DFT results

V3C (vanadium carbide) [Cmcm] | r2SCAN meta-GGA | bulk modulus 259 GPa
VTl3Se2S2 (100) surface [Fmm2] | r2SCAN+rVV10 | surface energy 0.28 J/m²
ScTiAs [I4/mmm] | r2SCAN meta-GGA | magnetic moment 0.00 μB per atom
baddeleyite-type HfO2 (11-1) surface | r2SCAN meta-GGA | adsorption energy of N2 by the try's functional -0.27 eV | adsorption energy of NH3 by the try's functional -1.20 eV | adsorption energy of N2 less that of NH3 by the try's functional 0.93 eV
Ba3AlAs3 [Cmce], (001) surface | the study of adsorption in HSE06+D4 (starting from r2SCAN+rVV10's structures) | adsorption energy of CO by HSE06+D4 -0.39 eV
BaCu2S2 [Pnma] | r2SCAN meta-GGA | density 5.67 g/cm³ | energy above competing phases 9 meV/atom | cohesive energy 4.27 eV/atom
CrTaO4 (chromium tantalum oxide) [Cmmm], (010)-oriented surface | r2SCAN meta-GGA | adsorption energy of whole H2 in r2SCAN -0.27 eV
Ba3Fe2O6 [P21/c] | r2SCAN meta-GGA | shear modulus 34 GPa | Young's modulus 79 GPa
RuSeS [P2_13] | the study of doping limits (r2SCAN, against HSE06's band edges) | n-type doping limit below the conduction-band bottom -1.341 eV | p-type doping limit above the valence-band top -0.29 eV
TiV2O7 (titanium vanadium oxide) [Pa-3], manganese atom occupying a vanadium lattice site (Mn_V) | r2SCAN, against HSE06's band edges | defect's donor level, below the conduction-band bottom 1.70 eV | defect's acceptor level, above the valence-band top 2.54 eV | defect's deepest level, from the nearer band edge 1.70 eV | peak of the defect's emission 0.98 eV | defect's classical barrier to capture 0.32 eV
Cd4BeTe5 (cadmium beryllium telluride) [I-4] | r2SCANh | formation energy -0.58 eV per atom
La3AuN (lanthanum gold nitride) [Pnma], (100)-oriented surface | r2SCAN meta-GGA | surface energy 0.83 J/m²
Ti3GaO [Pm-3m] | r2SCAN meta-GGA | shear modulus 68 GPa | Young's modulus 177 GPa
In2GeSe4 [C2/m], iridium atom occupying a germanium lattice site (Ir_Ge) | a hydrogen-like model (on r2SCAN+rVV10's band mass) (remark: a hydrogen-like estimate) | defect's donor level by HSE06, below the conduction-band bottom 0.00 eV | defect's deepest level by HSE06, from the nearer band edge 0.00 eV
Ta2Fe3Ge [P63/mmc] | r2SCAN meta-GGA | energy of the cheapest swap of two unlike atoms 0.82 eV
Tm4Ga3Si [Pmm2] | r2SCAN meta-GGA | bulk modulus 84 GPa
Cr3AlC2 [P63/mmc], (10-10) surface | the study of adsorption in HSE06 (starting from r2SCAN's structures) | adsorption energy of O by HSE06 -1.358 eV
GaZnSbTe [R3m] | HSE06 hybrid DFT | computed least direct gap 1.31 eV
BiPd2Te3 (bismuth palladium telluride) [P2_1], (10-2)-oriented surface | r2SCAN meta-GGA | work function 4.75 eV
Ti3GaC2 [P63/mmc], interstitial C | r2SCAN meta-GGA | binding energy of one added C atom -1.56 eV | volume that one added C atom takes up 4.3 Å³ | change of the cell's net moment with one C atom added 0.00 μB
cubic SrTiO3 [Pm-3m] | r2SCAN+rVV10, for its lowest face | surface energy 1.46 J/m² | ionisation energy of the face 6.37 eV
LiBaP (lithium barium phosphide) [P6_3/mmc], elements: metals | r2SCAN meta-GGA (remark: another defect is cheaper) | energy of the cheapest swap of two unlike atoms 2.42 eV
cinnabar (HgS) [P3221], Cu on Hg's site | the study of a defect (r2SCAN+rVV10, against HSE06's band edges) | defect's formation energy in mid-gap, under the growth that favours it 0.79 eV
MgHf2Al5 intermetallic [Pbam] | r2SCAN meta-GGA | volume 17.3 Å³ per atom
AgInTe2 (silver indium telluride) [I-42d], neutral tellurium-site vacancy (V_Te) | r2SCAN+rVV10 | change of the net moment by a vacancy 0.00 μB
RbLa2Se3 (rubidium lanthanum selenide) [P6_3/mmc] | r2SCAN meta-GGA | computed band gap 0.00 eV
TaMn2Al5 intermetallic [I4/mmm] | r2SCAN meta-GGA | shear modulus 96 GPa | Young's modulus 224 GPa
Pd13Al2 [C2/m] | r2SCAN meta-GGA | volume 14.7 Å³ per atom
Hf3Ga3C5 (hafnium gallium carbide) [P6_3/mmc], (0001)-oriented surface | r2SCAN meta-GGA | surface energy 0.80 J/m²
BiBe26Se27 (bismuth beryllium selenide) [F-43m], (110)-oriented surface | r2SCAN meta-GGA | work function 4.84 eV
CuO (copper oxide) [P4_2/mmc] | r2SCAN meta-GGA | shear modulus 30 GPa | Young's modulus 84 GPa; vs experiment: CuO (C2/c): shear modulus = 47 GPa (polycrystal, measured elastic data extrapolated to full density), Young's modulus = 125 GPa (polycrystal, measured elastic data extrapolated to full density)
VB3 (vanadium boride) [C2/m], Y as a dilute alloying solute | r2SCAN meta-GGA | heat of solution of Y 3.23 eV | heat of solution of Y at saturation 6.67 eV | change of volume by one atom of Y 13.3 Å³